- rhombohedral Al$_3$CuIr$_2$Ru$_2$ (#166), (11-20) face, 10.5 Å thick film: HSE06 hybrid DFT (remark: doubtful: it includes the strain energy of another functional's geometry) surface energy 2.48 J/m²
- W (tungsten), Bi substitutional, site fraction 1/32: OFR2 (remark: doubtful) substitution energy 3.45 eV
- rhombohedral Sn$_3$CuAu$_3$ (#148): PET-OMat-S (machine-learned potential) volume 23.0 Å³ per atom
- delafossite AgAlO2 (R-3m): DFT-LDA computed widest gap near the Fermi level 1.417 eV, computed gap between filled and empty levels 1.417 eV; vs experimental value: band gap = 3.2 eV (3-layer polytype, powder, diffuse reflectance)
- hexagonal Hf$_5$Si$_3$ (#193): HISS density of states within about 0.4 eV of the Fermi level 0.341 states/eV per atom
- tetragonal La$_5$Mg$_4$Sr (#123), Zr incorporated on the La sublattice (8-fold site), site fraction 1/20: r2SCAN meta-GGA lattice constant a 4.000 Å, lattice constant c 21.22 Å, mean distance from the doped site to its 8 nearest neighbours 3.177 Å, change in volume per atom -1.704 %
- Au$_3$Rh$_2$Y$_3$, (10-10) slab, approximately 12 Å thick, indexed in the ordered unit cell, with Ru on the outermost Rh sites: DFT (PBEsol) mean distance to the nearest neighbour 2.753 Å, height between the outermost atoms 10.81 Å, distance from a replaced site to the nearest atom of the rest of the film 2.694 Å
- Ta2WN3 (P-6m2), (11-20) surface, 4.4 Å film: DFT (PBEsol) surface energy 3.03 J/m²
- orthorhombic RuMgAs (#62), neutral interstitial As, 24-atom supercell: r2SCAN meta-GGA largest shift of a host atom 1.199 Å
- Pt$_2$CoRh$_6$, (100) slab, approximately 11 Å thick, indexed in the ordered unit cell, with Cu on the outermost Rh sites: r2SCAN meta-GGA computed band gap 0.00 eV
- Ta5Pt (Cmmm), (010) surface, 13.5 Å film: r2SCAN+D3(BJ)-ATM density of states within about 0.2 eV of the Fermi level 0.963 states/eV per atom
- tetragonal GaZn$_4$Au$_3$La$_2$ (#115): BLYP density of states within about 0.4 eV of the Fermi level 0.638 states/eV per atom
- hexagonal Al$_2$GaC (#194), (10-10) face, 7.9 Å thick film: HSE06 hybrid DFT (remark: doubtful) work function 4.21 eV
- tetragonal MoTa$_4$ (#87): PET-OMAD-S (machine-learned potential) shear modulus (Hill average) 51.85 GPa, Young's modulus (Hill average) 142.6 GPa, elastic constant C11 255.9 GPa, elastic constant C12 163.2 GPa, elastic constant C13 149.7 GPa, elastic constant C33 275.9 GPa
- cubic AlZnRhIr (#216), (110) face, 4.2 Å thick film: HSE06 hybrid DFT computed band gap 0.00 eV
- monoclinic SnSi$_3$C$_2$Ge$_2$ (#5), neutral Si monovacancy (site 2 of 2), vs. pure elements, 32 atoms/cell: r2SCAN meta-GGA formation energy 3.10 eV
- orthorhombic GaAl$_3$Sb$_2$As$_2$ (#35): r2SCAN meta-GGA longitudinal speed of sound in a polycrystal 5.147 km/s, transverse speed of sound in a polycrystal 2.972 km/s, elastic Debye temperature 331.6 K
- monoclinic MnMg$_2$O$_3$ (#12): AM05 largest spin moment on one atom 4.425 μB
- tetragonal W$_2$NbVO$_{10}$ (#99), neutral interstitial W, 28-atom supercell: r2SCAN+rVV10 computed widest gap near the Fermi level 0.704 eV, computed gap between filled and empty levels 0.092 eV
- cubic perovskite FeBaO$_3$, Mn incorporated on the Fe sublattice, site fraction 1/7: HSE06 hybrid DFT (remark: doubtful: the cells may differ in a second way, such as a distortion that only some of them made, so their differences needn't come from the stated change) substitution energy -1.39 eV
- Sc2GaAlN4 (C2/m), (010) surface, 4.6 Å film: HSE06 hybrid DFT electron affinity 2.69 eV
- CdZn2STe2 (P3m1), (11-20) surface, 6.4 Å film: mBEEF (remark: doubtful: it includes the strain energy of another functional's geometry) surface energy 0.32 J/m²
- tetragonal U$_2$O$_2$Te (#139): DFT (PBEsol) (remark: doubtful) density of states within about 0.4 eV of the Fermi level 1.833 states/eV per atom, spin polarisation near the Fermi level 89.88 %
- trigonal AlSiO$_3$ (#162): LAK computed band gap 4.34 eV